With WC, we obtain for MgZrN2 (R-3m) a theoretical band gap of 1.03 eV.
Calculations on ScTaO4 (P-4m2) with GW (G₀W₀@PBE) yield a theoretical band gap of 3.96 eV.
With DFT-r2SCAN, we obtain for Ba2SbI (P4/mmm, #123) (+2.4% biaxial strain in the (001) plane, other dimensions held) (remark: doubtful) a density of states within about 0.2 eV of the Fermi level of 0.078 states/eV per atom.
With DFT-PBE, we obtain for Zn2SeTe (P3m1, #156) a bulk modulus of 48 GPa.
With AM05, we obtain for brannerite-type CdV2O6 (C2/m) (+3% biaxial strain in the (010) plane) a theoretical smallest direct gap of 2.403 eV.
Calculations on Na2Si2O5 (P4/mmm, #123) with DFT-r2SCAN yield a volume of 9.6 Å³ per atom. When Na2Si2O5 (P21/c) is measured, the volume is 12.80 Å³/atom (diffraction).
Calculations on NaFeN (P6_3mc, #186) (+1% biaxial strain in the (10-10) plane, other dimensions held) with PET-OMat-S+D3(BJ) (machine-learned potential) (remark: without LO-TO splitting) yield a highest zone-center phonon of 622 cm⁻¹.
Calculations on CdHgZnS3 (P3m1) with PET-MAD-S 1.6 (machine-learned potential) yield a formation energy of -0.66 eV per atom.
With MACE-MPA-0 (machine-learned potential), we obtain for CoNi2Cu (Cmmm, #65) a shear modulus (Hill average) of 93.21 GPa, a Young's modulus (Hill average) of 240.8 GPa, a Poisson's ratio (Hill average) of 0.291, a longitudinal speed of sound in a polycrystal of 5.956 km/s, a transverse speed of sound in a polycrystal of 3.231 km/s and an elastic Debye temperature of 480.4 K.
Calculations on NiCl2 (C2/m, #12) with DFT (LDA) (remark: not the ground state) yield a magnetic moment of 0.00 μB per atom.
With MACE-MPA-0 (machine-learned potential), we obtain for Ba2CaTa3O9 (P4/mmm, #123) an elastic constant C44 of 39.83 GPa.
With DFT (LDA), we obtain for Fe2CoNi (P4/mmm, #123) a formation energy of 0.09 eV per atom.
With DFT-PBEsol, we obtain for a sheet of WMoS4 (+3% uniaxial strain in its plane, at right angles to a shortest lattice vector, other dimensions held) a mean distance to the nearest neighbour of 2.399 Å, a height between the outermost atoms of 3.094 Å, a shortest distance from W to its first shell of neighbours of 2.401 Å and a longest distance from W to its first shell of neighbours of 2.413 Å.
Calculations on Zn2SiO4 (Pbam, #55) with DFT (LDA) yield a theoretical band gap of 2.53 eV. In experiments on Zn2SiO4 (willemite, R-3), the band gap is 5.4 eV.
Calculations on CuBiSbCl (R3m, #160) (at 1 GPa) with DFT (LDA) yield a volume of 27.4 Å³ per atom.
With DFT-PBE, we obtain for β-SiC (at 2 GPa) a lattice constant a of 4.366 Å, a density of 3.200 g/cm³, a mean distance to the nearest neighbour of 1.890 Å, a shortest distance from Si to its first shell of neighbours of 1.890 Å, a longest distance from Si to its first shell of neighbours of 1.890 Å and a change in volume of -0.921 %. In experiments on SiC (3C, F-43m) at ambient pressure, a = 4.36 Å (298 K). In experiments on SiC (β (3C), F-43m) at ambient pressure, the density is 3.21 g/cm³ (293 K).
Calculations on RuFeTe4 (P2/m, #10) (+1% uniaxial strain along [010]) with DFT (LDA) yield a volume of 21.1 Å³ per atom.
With DFT-PBE, we obtain for SnSi2 (C2/m, #12) (+2% uniaxial strain along [001]) a volume of 25.3 Å³ per atom.
Calculations on In2SbBr (P-6m2) (at 1.5 GPa) with PBE+D3(BJ) yield a density of 6.521 g/cm³, a mean distance to the nearest neighbour of 2.938 Å, a shortest distance from Br to its first shell of neighbours of 2.966 Å, a longest distance from Br to its first shell of neighbours of 2.966 Å and a change in volume of -32.74 %.
With DFT-PBE, we obtain for ZnSiN2 (P3m1, #156) a density of 4.681 g/cm³, a mean distance to the nearest neighbour of 1.792 Å, a lattice constant a of 3.073 Å, a lattice constant c of 5.271 Å and a shortest distance from Zn to another atom of 1.958 Å.
With DFT-HSE06, we obtain for NaTiSSe (Pmm2, #25) a magnetic moment of 0.25 μB per atom.
With HSE06@PBE, we obtain for wurtzite BN (+3% uniaxial strain along [11-20], other dimensions held) a theoretical smallest direct gap of 9.554 eV. When BN (hexagonal (h-BN), P63/mmc) is measured, the smallest direct gap is 6.4 eV (film, 300 K, photocurrent spectroscopy).
Calculations on Pt2Pd4GeSi2 (Amm2) (+1.6% uniaxial strain along [001], other dimensions held) with DFT-PBE yield a density of states within about 0.2 eV of the Fermi level of 0.212 states/eV per atom, an energy relative to the unstrained cell of 2.160 meV/atom and a uniaxial stress, positive in tension of 2.865 GPa.
Calculations on InGaO3 (I4/mcm, #140) (at 6 GPa) with PBE0@PBE (remark: doubtful: the pseudopotential, basis or grid may have caused an error) yield a theoretical smallest direct gap of 2.455 eV. Experiment gives InGaO3 (β-Ga2O3 type, C2/m) at ambient pressure a band gap of 3.3 eV (approximate).